Calculated properties

Calculations on cubic Ti3Sb with DFT-PBE yield a lattice constant a of 5.217 Å, a calculated density of 6.205 g/cc, an avg. NN distance rNN of 2.686 Å, a shortest Sb nearest-neighbour distance of 2.917 Å and a longest Sb–neighbour distance in the first coordination sphere of 2.917 Å. In the lab, it shows a = 5.22 Å (A15).
With DFT (r2SCAN), we obtain for Cd2HgZnTe4 [P3m1] (P3m1 ordering, 10% unlike pairs) an E_rel (reference: P3m1 ordering, 20% unlike pairs) of -0.418 meV atom⁻¹.
With DFT-PBEsol, we obtain for C14 Laves phase NbFe2 [P63/mmc] (sheared by +1.5% between the [0001] and [1-100] axes) an electronic density of states near the Fermi level (within about 0.4 eV) of 1.405 states/eV per atom, a spin polarization near EF of -5.72 % and a largest single-site spin moment (m_max) of 1.354 μB.
Calculations on KNaTe [Pnma] with HSE06@PBE yield a calculated minimum direct band gap of 2.852 eV.
Calculations on CaMn3Ge4O12 [Im-3] with PBE+U yield a formation energy per atom of -2.16 eV per atom.
Calculations on ordered Ga0.75Al0.25As [P1] (Cm ordering, 42% unlike pairs) with DFT-PBEsol yield a total energy with respect to the Pm-ordered phase of -0.091 meV atom⁻¹.
With TPSS, we obtain for NaAgCl2 [P3m1] (remark: doubtful) an orientationally averaged effective hole mass (harmonic average) of 1.512 mₑ.
Calculations on In8GeSiO16 [P-1] with TPSS (remark: doubtful: it includes the strain energy of another functional's geometry) yield a formation energy per atom of -1.63 eV per atom.
With DFT-PBE, we obtain for Mg2ScV [Pmmm] (FM ordering) an electronic density of states near the Fermi level (within about 0.4 eV) of 0.945 states/eV per atom, a spin polarization near EF of 5.38 %, a largest single-site spin moment (m_max) of 2.375 μB, a Hill shear modulus of 29.39 GPa, a Young's modulus E in the Hill approximation of 75.09 GPa and a Poisson's ratio from the Hill-averaged bulk and shear moduli of 0.278.
With PET-OMAD-S (machine-learned potential), we obtain for LiCuBr2 [Pmn21] a K0 of 33 GPa.
With DFT (LDA), we obtain for Mo3Ag [P2/m] a shortest Mo nearest-neighbour distance of 2.509 Å and a longest Mo–neighbour distance in the first coordination sphere of 3.159 Å.
With DFT-PBEsol, we obtain for NdRh3C [Pm-3m] (biaxial ε∥ = +1.5%, (001) plane) a volume of 14.7 Å3/atom.
With DFT-PBEsol, we obtain for ordered Fe3Ga0.5In0.5 [P4/mmm] (10 GPa) a volume of 11.9 Å3/atom.
With PBE0@PBE, we obtain for cubic BaZrO3 [Pm-3m] (+2.4% biaxial strain in the (110) plane, other dimensions held) a calculated minimum direct band gap of 5.732 eV. As measured, unstrained BaZrO3 (cubic perovskite, Pm-3m) has a smallest direct gap of 4.86 eV (UV-visible transmittance).
Calculations on CoNiF4 [Cmmm] (biaxial ε∥ = +3.6%, (001) plane) with DFT-PBE yield a lattice constant a of 6.928 Å, a b-axis lattice constant of 6.934 Å, a lattice constant c of 3.057 Å, a calculated density of 4.379 g/cc, an avg. NN distance rNN of 2.050 Å and a shortest Ni nearest-neighbour distance of 2.042 Å.
With DFT-PBEsol, we obtain for TlKAs2F12 [P-1] a volume of 15.2 Å3/atom.
Calculations on HfZrCrN3 [P3m1] with DFT-PBEsol yield a volume of 10.5 Å3/atom.
Calculations on ordered Sn0.875Ge0.125O [Cm] with HSE06@PBE yield a calculated bandgap energy of 2.12 eV.
With r2SCAN+D3(BJ), we obtain for InSbSe3 [R3m] a volume of 26.3 Å3/atom.
With hybrid DFT (HSE06), we obtain for LaSc2S4Cl [P4/mmm] a calculated bandgap energy of 1.52 eV.
Calculations on HfZrS4 [P4/nbm] with HSE06@PBE yield a calculated minimum direct band gap of 1.840 eV.
With PBE+U, we obtain for CdMnO2 [C2/m] a total magnetic moment per atom of 0.00 μB per atom.
With DFT-PBEsol, we obtain for Zn5HgS3Te3 [P3m1] a formation energy per atom of -0.43 eV per atom.
Calculations on WC-type NbN [P-6m2] (biaxial ε∥ = -0.8%, (0001) plane) with PW91 yield an electronic density of states near the Fermi level (within about 0.2 eV) of 0.109 states/eV per atom.